Computed values

[DFT (r2SCAN)] palladium platinum sulfide (PdPtS4) [Pca2_1], on the lattice of PdPtSe4 (remark: doubtful: a control may not isolate what it is meant to, or may not be quite as described): D(E) averaged from about 0.4 eV below to about 0.4 eV above E_F = 0.561 states/eV per atom
[DFT (r2SCAN)] NaLuRhSb [P-42m]: calculated energy band gap = 0.00 eV
[DFT (r2SCAN)] ordered CdS0.5Te0.5 [R3m]: volume per atom = 30.1 Å^3/atom
[EV93] copper niobium oxide (CuNbO3) [R-3] (remark: doubtful): hole eff. mass (directional harmonic avg.) = 4.779 m0
[r²SCAN+rVV10] Ta4Os2NiPdSn4 [I-4]: calculated energy band gap = 0.62 eV
[r²SCAN+rVV10] WVSTe3 [P3m1], on the lattice of WMoSTe3: mean nearest-neighbour (NN) spacing = 2.605 angstrom, average V-site bond length (6 nearest neighbors) = 2.611 angstrom
[DD-RSH-CAM] barium titanium oxide (Ba3TiO5) [P-43m]: calculated minimum direct band gap = 4.817 eV
[r²SCAN+D3(BJ)] C24H15NF6O8S8 [P-1] (remark: doubtful: the cell isn't fully relaxed): formation energy = -0.27 eV/atom
[SevenNet-l3i5 (machine-learned potential)] intermetallic Ta6InSn [Pm-3]: lowest zone-center optical phonon frequency (negative if imaginary) = 51.68 cm^-1
[SOGGA11] zirconium tungsten silicide (ZrW3Si2) [Fmm2]: volume per atom = 15.7 Å^3/atom
[hybrid DFT (HSE06)] intermetallic Sc4Co3 [R-3m]: volume per atom = 16.7 Å^3/atom
[MACE-MPA-0 (machine-learned potential)] CoPt2 [I4/mmm], +1% biaxial strain in the (001) plane: volume per atom = 14.4 Å^3/atom
[rSCAN] CrB-type ScSi [Cmcm]: D(E) averaged from about 0.2 eV below to about 0.2 eV above E_F = 0.481 states/eV per atom, average electron speed at the Fermi level = 4.668 10⁵ m/s
[hybrid DFT (HSE06)] intermetallic Cu5Fe [Cmmm]: volume per atom = 12.4 Å^3/atom
[EV93] SrAu2GeTe4 [I222]: reflectivity at 589 nm = 42.82 %, n at 589 nm = 4.037, k (589 nm) = 1.694, n at 193 nm = 1.218, k (193 nm) = 2.002
[DFT (PBEsol)] inverse spinel magnesium orthotitanate [Imma], -1.5% biaxial strain in the (001) plane (remark: doubtful): hole eff. mass (directional harmonic avg.) = 1.783 m0
[r²SCAN+D3(BJ)] C18H10Cl2O2S2 [P-1], at 3 GPa: volume per atom = 9.6 Å^3/atom; vs expt.: C18H10Cl2O2S2 (P-1) at ambient pressure: volume 11.20 Å³/atom (130 K, diffraction)
[TASK] brookite TiO2 [Pbca]: electron effective mass m* = 1.51 m0; vs expt.: TiO2 (anatase, I41/amd): electron mass 1 m_e (smallest effective mass, slightly oxygen-deficient)
[hybrid DFT (HSE06)] strontium telluride (Sr4Te3) [R-3m], -1.6% uniaxial strain along [1-100]: calculated energy band gap = 0.00 eV
[MACE-MPA-0 (machine-learned potential)] Cd6STe5 [C2/m]: formation energy = -0.33 eV/atom
[DFT (r2SCAN)] calcium cobalt ruthenium germanide (CaCoRuGe2) [I-4m2]: volume per atom = 17.1 Å^3/atom
[DFT (PBEsol)] LaCoO3 [Imma], at 3 GPa: magnetic moment = 0.21 μB/atom; vs expt.: LaCoO3 (perovskite, pseudocubic): saturation moment per atom 0.7 μB (10 K, per Co, at 25 kOe in plane; epitaxial film, tensile-strained on SrTiO3/Si(100), SQUID magnetometry)
[DD-r²SCANH] tin(II) bromide [Pnma]: calculated energy band gap = 3.60 eV; vs expt.: band gap 3.4 eV
[hybrid DFT (HSE06)] sodium silver gold telluride (Na2AgAuTe2) [Pmmn] (remark: doubtful: it includes the strain energy of another functional's geometry): energy difference ΔE with respect to the P-6m2 ordered configuration = 0.753 meV per atom
[rVV10] fluorine [Cmce], at 8 GPa: volume per atom = 10.1 Å^3/atom
[HISS] intermetallic ZrIrCo4 [F-43m], +1% uniaxial strain along [001]: calculated energy band gap = 0.00 eV
[DFT (PBEsol)] HfZrO4 [P-4m2], +2.4% biaxial strain in the (001) plane, other dimensions held (remark: without LO-TO splitting): maximum zone-center phonon frequency (no LO-TO splitting) = 625 cm^-1
[OFR2] barium manganese aluminum oxide (Ba2MnAl2O6) [R-3m]: largest local spin magnetic moment μ_spin = 4.353 Bohr magnetons
[HSE12s] C4H9P7 [P2_1/m], on the lattice of C4H9As7: calculated energy band gap = 0.00 eV
[hybrid DFT (HSE06)] lead cadmium sulfide (Pb3CdS4) [Pmm2]: calculated minimum direct band gap = 0.898 eV
[r²SCAN+SOC] intermetallic Ti3Sn [Pm-3m], -1.6% biaxial strain in the (001) plane: volume per atom = 17.8 Å^3/atom
[DD-PBE0] In2O3 [Cmc21]: calculated minimum direct band gap = 3.781 eV; vs expt.: In2O3 (cubic, Ia-3): band gap 2.8 eV